ilmenite-type NaNbO3 [R-3] by PBE → V/N 13.3 Å³ per atom [measured: volume 12.83 Å³/atom (diffraction)]
TaWMo [Fmm2], (100) surface, 4.7 Å film by LDA → work function 4.31 eV